Calculated properties

formula & symmetry & theory & volume [Å³/atom] & experiment \\
\hline
Lu₂IrPd & No. 225 & DFT-r2SCAN & 19.1 & - \\
CsPbF₃ & No. 160 & r2SCAN+rVV10 & 21.8 & CsPbF3 (Pm-3m): volume 22.12 Å³/atom (diffraction) \\
LiGaS₂ & No. 122 & r2SCAN+rVV10 & 19.7 & LiGaS2 (Pna21): volume 19.90 Å³/atom (diffraction) \\
NbI₅Cl₆ & No. 2 & r2SCAN+rVV10 & 34.9 & - \\